Computed values

We ran r2SCAN on the (001) surface plane of orthorhombic TaNb5Mo6 intermetallic (space group Immm, no. 71) (13.5-Å-thick slab) and found that its surface formation energy is 2.75 J m-2.

When the (110) surface of Ru4AuAl5 (space group P4/mmm) (8.6 Å film) is calculated with LDA, the work function is 4.91 eV.

We ran HISS on a (10-10) film of LaScPd2Ga2 (about 12 Å thick) and found that its work function is 4.44 eV.

In the lab, La2Sb (I4/mmm) shows a formation enthalpy of -293.8 kJ/mol (300 K, direct-reaction isoperibol calorimetry). When tetragonal lanthanum antimonide (La2Sb) (space group I4/mmm, no. 139) is calculated with r2SCAN, the enthalpy of formation is -1.08 eV atom⁻¹.

When substitutional Sb on the Bi site (SbBi) in monoclinic calcium aluminum bismuth oxide (Ca2AlBiO6) (space group P21/c, no. 14) (1 out of 4) is calculated with HSE06, the calculated max. energy gap near E_F is 3.383 eV and the calculated energy gap between occupied and unoccupied states is 3.383 eV.

When substitutional Pb on the As site (PbAs) (site 1 of 2) in triclinic ordered RbAsS0.5Se1.5 (space group P1, no. 1) (1 out of 8) is calculated with r2SCAN, the total magnetic moment per cell is 1 μB and the maximum local spin moment is 0.199 μB.

We ran r2SCAN on the (001) monoclinic ordered Mg0.5Hg0.5O surface (space group C2/c, no. 15) (5.3-Å-thick slab) and found that its conduction band minimum below the vacuum level is 3.14 eV.

When the (110) surface plane of tetragonal NiAu3 intermetallic (space group P4/mmm, no. 123) (6.1-Å-thick slab) is calculated with r2SCAN, the work function is 5.24 eV.

We ran HISS+SOC on the (110) cubic Cs2GeBr6 surface (space group Fm-3m, no. 225) (15.1-Å-thick slab) and found that its calculated E_g^dir is 2.565 eV.

When the (11-20) rhombohedral ordered In0.8Al0.2As0.6Sb0.4 surface (space group R3m, no. 160) (4.4-Å-thick slab) is calculated with r2SCAN, the surface formation energy is 0.40 J m-2.

When a neutral Mn vacancy in MgMnRh2 (space group P4/mmm) (32-atom cell) is calculated with PBEsol, the density of states within about 0.4 eV of the Fermi energy is 0.698 states/eV per atom, the spin polarization near E_F is 3.97 %, the total magnetic moment per cell is 4.076 μB and the maximum local spin moment is 3.420 μB.

We ran PBEsol on a neutral Ir monovacancy (VIr) (site 1 of 2) in tetragonal Ti4MoIr3 intermetallic (space group I4/mmm, no. 139) (32-site supercell) and found that its density of states within about 0.4 eV of the Fermi energy is 0.581 states/eV per atom.

When Se substituting for N in NbCrN (space group P4/nmm) (1 in 8) is calculated with vdW-DF3-opt1, the density of states within about 0.4 eV of the Fermi energy is 0.454 states/eV per atom.

When Hf3ZrS7Se (space group Pm) is calculated with r2SCAN+D3(BJ), the lattice parameter a is 6.333 Å, the b is 3.659 Å and the cell parameter along the c axis is 11.85 Å.

We ran HSE06 on cubic TiRuIrAl intermetallic (space group F-43m, no. 216) and found that its calculated bandgap is 0.97 eV.

We ran HSE06 on a neutral Bi monovacancy (VBi) in a sheet of ordered BiSbS1.5Te1.5 (20-site supercell) and found that its calculated max. energy gap near E_F is 0.921 eV and its calculated energy gap between occupied and unoccupied states is 0.000 eV.